- Li5PCl2 (R-3m): DFT (r2SCAN) bulk modulus B0 25 GPa
- BaAgSn (P-6m2): DFT (r2SCAN) bulk modulus B0 37 GPa
- CsCl-type GaRh: DFT (PBE) bulk modulus B0 185 GPa
- orthorhombic Cd2Cs5Tl11 (Amm2): DFT (r2SCAN) bulk modulus B0 13 GPa
- hexagonal BaHg2 (P6/mmm): DFT (r2SCAN) bulk modulus B0 27 GPa
- tetragonal BeCo2SiU (P4/nmm), non-spin-polarized: DFT (r2SCAN) bulk modulus B0 175 GPa
- HfNbN2 (R-3m): DFT (r2SCAN) bulk modulus B0 294 GPa
- trigonal Al2Pd2Si (P-3m1): DFT (r2SCAN) bulk modulus B0 147 GPa
- CaCuGe (P63/mmc): DFT (r2SCAN) bulk modulus B0 61 GPa
- hexagonal BCdTi (P6_3/mmc): DFT (r2SCAN) bulk modulus B0 123 GPa
- rhombohedral AuNa5Sb2 (R-3m): r2SCAN+rVV10 bulk modulus B0 26 GPa
- half-Heusler LiMgSb (F-43m): r2SCAN+rVV10 bulk modulus B0 39 GPa
- B2 HfCo (Pm-3m): DFT (r2SCAN) bulk modulus B0 152 GPa
- rhombohedral LaS2Y (R-3m): DFT (PBE) bulk modulus B0 87 GPa
- hexagonal EuH3Ni5 (P6mm): DFT (r2SCAN) bulk modulus B0 127 GPa
- tetragonal AuLiO2 (I4_122): DFT (r2SCAN) bulk modulus B0 105 GPa
- cubic Hg4Ni (Im-3m), non-spin-polarized: r2SCAN+rVV10 bulk modulus B0 76 GPa
- zinc-blende ILi: r2SCAN+rVV10 bulk modulus B0 17 GPa [lab value: ILi (rock-salt, Fm-3m): bulk modulus = 17.2 GPa]
- orthorhombic GeH2N2 (Fdd2): DFT (r2SCAN) bulk modulus B0 33 GPa
- tetragonal Ta2TiV6 (I4_1/amd): DFT (PBE) bulk modulus B0 180 GPa
- orthorhombic B2BaSe6 (Cmce): DFT (r2SCAN) bulk modulus B0 25 GPa
- tetragonal BeOsSi (I4mm): DFT (r2SCAN) bulk modulus B0 256 GPa
- tetragonal O2Ru (P4_2/mnm): DFT (PBE) bulk modulus B0 256 GPa [lab value: bulk modulus = 270 GPa (rutile, K' assumed 4)]
- hexagonal CdCsP (P6_3/mmc): DFT (r2SCAN) bulk modulus B0 31 GPa
- orthorhombic O2U (Cmce): r2SCAN+U bulk modulus B0 198 GPa [lab value: O2U (Fm-3m): bulk modulus = 202.1 GPa]
- rhombohedral F6MgPb (R-3): DFT (PBE) bulk modulus B0 18 GPa
- hexagonal Be3Cr2Mg (P6_3/mmc): DFT (r2SCAN) bulk modulus B0 92 GPa
- rhombohedral Cd4La3Mg4 (R-3m): DFT (r2SCAN) bulk modulus B0 41 GPa
- triclinic Mo2RuSe4 (P-1), non-spin-polarized: DFT (r2SCAN) bulk modulus B0 48 GPa
- tetragonal AlBaGaTe4 (P4/nbm): r2SCAN+rVV10 bulk modulus B0 26 GPa
- hexagonal B9Li (P6_3/mmc): DFT (PBE) bulk modulus B0 167 GPa
- rhombohedral SbSe2Tl (R-3m): DFT (r2SCAN) bulk modulus B0 42 GPa